DFT (PBEsol) predicts that CaAg2GeS4 (#23) (+1.5% strain along [100], no Poisson relaxation) (remark: without LO-TO splitting) has a top optical phonon of 377 cm⁻¹.

DFT (PBEsol) predicts that magnesium cadmium zinc sulfide (MgCdZnS3) (#8) has a mean electron mass of 0.19 electron masses.

HSE06 hybrid DFT gives Cs2SrCaBr6 (Fm-3m) (remark: without LO-TO splitting) a top optical phonon of 199 cm⁻¹.

r2SCAN+D3(BJ)-ATM gives ZnHOF (R3m) (started as Cm) an energy relative to the R3m structure of 0.00 meV/atom.

r2SCAN+SOC gives cubic double perovskite barium zinc tungstate a calculated smallest direct gap of 3.521 eV.

HSE06 hybrid DFT gives MoP2 (molybdenum diphosphide) (#36) (-1% equibiaxial strain in (100)) a calculated band gap of 0.0 eV. Measurements on unstrained MoP2 (orthorhombic Cmc21) find a band gap of 0 eV (metallic, no gap).

PBEsol+SOC gives KBaAs (F-43m) (on the lattice of KBaP) a calculated smallest direct gap of 1.238 eV.

DFT (PBEsol) predicts that the Pd-Au compound PdAu3 (#69) has a density of states within about 0.4 eV of the Fermi level of 0.338 states/eV per atom.

r2SCAN meta-GGA gives magnesium iridium antimonide (MgIrSb) (#216) a volume of 20 Å³ per atom.

HSE06 hybrid DFT gives molybdenum titanium carbide (Mo3TiC4) (#65) (at the lattice parameters of Nb3TiC4) a calculated band gap of 0.0 eV.

r2SCAN+rVV10 predicts that Ga3AlAs2Bi2 (Cmm2) has a volume of 27 Å³ per atom.

DFT (PBEsol) predicts that ordered GaP0.5As0.5 (#156) has a lowest optical phonon at the zone centre (negative if imaginary) of 40.52 cm⁻¹.

DFT (PBEsol) predicts that scandium lutetium aluminum oxide (ScLu2AlO6) (#12) has a lowest optical phonon at the zone centre (negative if imaginary) of -69.47 cm⁻¹, a mean electronic relative permittivity of 4.531 and a long-wavelength refractive index (mean over directions) of 2.129.

HSE06 hybrid DFT gives CsK2ScP2O8 (#164) a calculated smallest direct gap of 6.308 eV.

PET-OMAD-S (machine-learned potential) gives magnesium germanide (MgGe2) (#166) a shear modulus (Hill average) of 28.80 GPa, a Young's modulus (Hill average) of 73.54 GPa, an elastic constant C11 of 99.37 GPa, an elastic constant C12 of 30.15 GPa, an elastic constant C13 of 38.62 GPa and an elastic constant C33 of 81.08 GPa.

r2SCAN meta-GGA predicts that SrCaAu2Zn (Imm2) has a calculated band gap of 0.0 eV.

DFT (PBEsol) predicts that Zn2Cd2SeTe3 (Amm2) has a hole mass (harmonic mean over directions) of 0.139 m_e, a shear modulus (Hill average) of 18.49 GPa, a Young's modulus (Hill average) of 49.12 GPa, a Poisson's ratio (Hill average) of 0.328 and a longitudinal speed of sound in a polycrystal of 3.542 km/s.

rVV10 predicts that Au2Tl2I3Br5 (#1) (-1.5% equibiaxial strain in (001)) has a calculated smallest direct gap of 0.366 eV.

DFT (PBEsol) predicts that Ti2Al (P63/mmc) has an energy of formation of -0.3 eV per atom.

DFT (PBEsol) gives NaBO2 (sodium metaborate) (#9) a mean electron mass of 0.60 electron masses.

MACE-MPA-0+D3(BJ) (machine-learned potential) gives InGaAsSb (#25) a lowest optical phonon at the zone centre (negative if imaginary) of 35.60 cm⁻¹.

AM05 gives V4Mo (R-3m) (at 16 GPa) a volume of 12 Å³ per atom.

WC predicts that the Rh-Pd-Zn compound RhPdZn2 (#123) (remark: doubtful) has a mean Fermi velocity of 7.547 10⁵ m/s.

r2SCAN meta-GGA predicts that Co3NiCu2In2 (Fmmm) has a density of states within about 0.4 eV of the Fermi level of 0.533 states/eV per atom, a spin polarisation near the Fermi level of -32.24 %, a highest zone-centre vibration of the computed cell of 264.1 cm⁻¹ and a largest spin moment on one atom of 1.784 μB.

SevenNet-l3i5 (machine-learned potential) predicts that Lu3ScS3O4 (#38) has a volume of 16 Å³ per atom.

PBEsol+SOC gives magnesium cadmium mercury telluride (MgCd2HgTe4) (#6) (under an applied pressure of 2 GPa) a calculated smallest direct gap of 0.292 eV.

SevenNet-0 (machine-learned potential) predicts that the Sc-Zn-In compound Sc2ZnIn (#225) has a lowest optical phonon at the zone centre (negative if imaginary) of 61.43 cm⁻¹.

r2SCAN+rVV10 predicts that SnSc4Se7 (P-3m1) has a calculated smallest direct gap of 1.389 eV.

PET-MAD-S 1.6 (machine-learned potential) predicts that the Ca-Cu-Au-Ga compound Ca4Cu3AuGa2 (#8) (+2% equibiaxial strain in (001)) has a lowest optical phonon at the zone centre (negative if imaginary) of 54.74 cm⁻¹.

MACE-MPA-0 (machine-learned potential) gives Ni2VPO7 (#8) a volume of 11 Å³ per atom.

r2SCAN meta-GGA gives the Mo-Cu-Al compound Mo3CuAl4 (#123) a volume of 15 Å³ per atom.

WC gives the Nb-Zr-Zn compound NbZr2Zn3 (#123) a density of states within about 0.2 eV of the Fermi level of 0.690 states/eV per atom.